CrB-type scandium monosilicide by vdW-DF-cx -> lattice constant a 3.960 Å, lattice constant b 9.845 Å, lattice constant c 3.649 Å; vs observed: a = 3.988, b = 9.882, c = 3.659 Å (powder, experimental cell quoted from ICSD 42946, on the paper's own axes)
rock-salt yttrium monosulphide by r2SCAN0 -> volume 20.9 Å³ per atom; vs observed: volume = 20.65 Å³/atom (diffraction)
trigonal Ba3Bi2TeO9 [No. 165] by revPBE -> formation energy -1.75 eV per atom
delta-hafnium(III) nitride by HSE06+D3 -> volume 11.2 Å³ per atom; vs observed: volume = 11.53 Å³/atom (diffraction)
rock-salt calcium monotelluride [No. 225] by DFT (PBEsol) -> elastic constant C33 93.5 GPa, elastic constant C44 18.7 GPa, elastic constant C66 18.7 GPa
hexagonal Ba3NiSb2O9 [No. 186] by PBE+U -> electronic permittivity 4.84
rhombohedral caesium iodate (CsIO3) [No. 160] by B3LYP -> volume 22.6 Å³ per atom; vs observed: volume = 20.37 Å³/atom (296 K, diffraction)
orthorhombic iron(III) oxychloride (FeOCl) [No. 59] by rVV10 (remark: in its own antiferromagnetic order) -> magnetic moment 0.00 μB per atom
Ba3InS4Cl [I4/mcm], on the r2SCAN+rVV10 structure by G0W0@r2SCAN -> calculated least direct gap 4.66 eV
tetragonal BaNd2ZnO5 [No. 140] by PBE0 (remark: of the electrons alone, at long wavelengths) -> refractive index 2.03, birefringence 0.0160
Na7Co2O6 [C2/c] by r2SCAN+rVV10 (remark: in its own antiferromagnetic order) -> magnetic moment 0.00 μB per atom
orthorhombic La4FeSb2S10 [No. 57] by HSE06+D3 -> calculated band gap 2.01 eV; vs observed: La4FeSb2S10 (phase not stated): optical gap = 1.0 eV
rutile MnF2 [P42/mnm] by r2SCAN0 -> formation energy -3.19 eV per atom; vs observed: formation enthalpy = -190 kcal/mol (298 K)
BaFeSi4O10 [P4/ncc] by PBE+U -> lattice constant a 7.612 Å, lattice constant c 16.442 Å; vs observed: a = 7.495, c = 16.05 Å (gillespite, X-ray diffraction)
gamma-Ni31Si12 by PBE0 -> volume 10.6 Å³ per atom; vs observed: volume = 11.01 Å³/atom (diffraction)
FeB-type titanium monoboride by r2SCAN+rVV10 -> formation energy -0.91 eV per atom; vs observed: formation enthalpy = -160.25 kJ/mol (single crystal, 298.15 K, reduced from 2340 K using estimated entropy and heat capacity; uncertainty 38 kJ/mol, Knudsen effusion mass spectrometry)